DFT results

Crystal; Space group; System; Theory; Remark; Result; experiment
monoclinic Al₂Ag₂SSe₃; C2, monoclinic; -; DFT-PBEsol; -; conduction-band effective mass 0.15 m₀; -
4H-zinc sulfide; P6₃mc, hexagonal; -0.8% uniaxial strain along [0001]; DFT-r2SCAN; -; cell volume per atom 19 Å^3/atom; unstrained ZnS (4-layer polytype, P63mc): volume 19.81 Å³/atom (diffraction)
NiAuIn2; R3m; -; PBEsol+DMFT; -; "maximum long-time d-shell magnetic moment in the paramagnetic phase 0.144 μB; instantaneous d-shell moment (maximum over sites) 0.966 μB; effective mass enhancement 1.336"; -
trigonal In₃AlAs₂Bi₂; P3m1, trigonal; -; PET-OMat-S (machine-learned potential); -; formation energy per atom -0.1 eV per atom; -
rhombohedral SnMgTe₂; R-3m, rhombohedral; at 1 GPa; DFT-r2SCAN; -; relative change in volume ΔV/V_0 -2.035 %; -
trigonal BiHgLiF₆; P3, trigonal; -0.5% uniaxial strain along [0001]; DFT-r2SCAN; -; "lowest zone-centre optic mode frequency (negative when imaginary) 53.05 cm-1; ε_∞ (isotropic average) 3.193; direction-averaged n(0) 1.787; Δn (n_e − n_o) 0.042"; -
HfZr2VN4; Pmmm; on the lattice of HfZr2TiN4; DFT-HSE06; -; net magnetization 0.3 μ_B/atom; -
monoclinic iron arsenic sulfide; P2₁/c, monoclinic; -; DFT-r2SCAN; -; "lattice parameter a 5.697 Å; unit cell dimension b 5.643 Å; lattice parameter c 5.715 Å; ρ_calc 6.338 g/cm^3; average nearest-neighbour interatomic distance 2.242 Å; conventional-cell β 111.7 degrees"; a = 5.761, b = 5.684, c = 5.767 Å (single crystal, 298 K, single-crystal X-ray diffraction, on the paper's own axes), density 6 g/cm³ (arsenopyrite, specific gravity)
tetragonal SnZn₂AuNa; I4mm, tetragonal; on the lattice of SrAuZn2Sn; DFT-HSE06; -; D(E) averaged from about 0.2 eV below to about 0.2 eV above E_F 0.338 states/eV per atom; -
Si3CSn2; Imm2; -0.75% biaxial strain in the (100) plane; DFT-PBEsol; without LO-TO splitting; highest-frequency Γ mode without LO–TO splitting 518 cm-1; -
Ta8Al; I4/mmm; +1% biaxial strain in the (001) plane, other dimensions held; DFT-r2SCAN; -; "average nearest-neighbour interatomic distance 2.861 Å; minimum distance from Al to its nearest neighbors 2.864 Å; d_max from Al to its first coordination shell 2.864 Å"; -
triclinic Sb₃AsNb₄O₁₆; P1, triclinic; -; DFT (LDA); -; hole effective mass (harmonic mean over directions) 1.628 m₀; -
cubic AlAu; P2₁3, cubic; on the lattice of PdAl; DFT-r2SCAN; -; "average nearest-neighbour interatomic distance 2.533 Å; mean distance between the gold site and the 13 closest atoms 2.800 Å"; -
Li5PS; P4/mmm; +1.6% uniaxial strain along [001]; DFT-PBEsol; without LO-TO splitting; highest-frequency Γ mode without LO–TO splitting 476 cm-1; -
tetragonal BaGeN₂; P4/nmm, tetragonal; -; DFT-HSE06; without LO-TO splitting; highest-frequency Γ mode without LO–TO splitting 735 cm-1; -
monoclinic ZrZn₂O₄; C2/m, monoclinic; -; DFT-PBEsol; without LO-TO splitting; highest-frequency Γ mode without LO–TO splitting 715 cm-1; -
chromatite (calcium chromate); -; at 10 GPa; DFT-PBEsol; -; "elastic modulus C11 241.0 GPa; elastic modulus C12 62.19 GPa; elastic modulus C13 78.39 GPa; elastic modulus C33 258.9 GPa; elastic modulus C44 35.09 GPa"; -
hexagonal SnCuLa₃Se₇; P6₃, hexagonal; -; MACE-MPA-0 (machine-learned potential); -; cell volume per atom 27 Å^3/atom; -
trigonal Zn₂Cd₆SSe₇; P3m1, trigonal; -; MACE-MPA-0 (machine-learned potential); -; "elastic modulus C44 12.68 GPa; VRH Poisson's ratio 0.345; polycrystalline longitudinal elastic wave velocity v_l 3.537 km/s; transverse elastic wave velocity in the polycrystal 1.719 km/s; Debye temperature from elastic wave velocities 189.3 K"; -
Sc2InAl2N5; R-3m; -; DFT (LDA); -; theoretical minimum direct energy gap 1.566 eV; -
monoclinic Ti₂Sc₂O₇; C2/m, monoclinic; -; PET-MAD-S 1.6 (machine-learned potential); -; cell volume per atom 13 Å^3/atom; -
tetragonal Zr₃Mg; I4/mmm, tetragonal; +1.5% biaxial strain in the (001) plane; PET-MAD-S 1.6 (machine-learned potential); -; cell volume per atom 23 Å^3/atom; -
trigonal AlIn₅N₄As₂; P3m1, trigonal; -; DFT-r2SCAN; -; cell volume per atom 18 Å^3/atom; -
monoclinic Bi₂Sc₆SbS₃; C2/m, monoclinic; -1.6% uniaxial strain along [010]; DFT-PBEsol; -; lowest zone-centre optic mode frequency (negative when imaginary) 69.72 cm-1; -